## wurtzite BP (P63mc), +1% biaxial strain in the (0001) plane, other dimensions held
DFT-PBE results
theoretical smallest direct gap: 2.680 eV
experimental value: BP (F-43m): smallest direct gap = 4.25 eV (film, photo- and electroreflectance)

## intermetallic CoPt (#221), under 6 GPa
DFT-PBEsol results
net magnetic moment: 1.1 μB/atom
experimental value: CoPt (P4/mmm) at ambient pressure: net moment = 1.2 μB/atom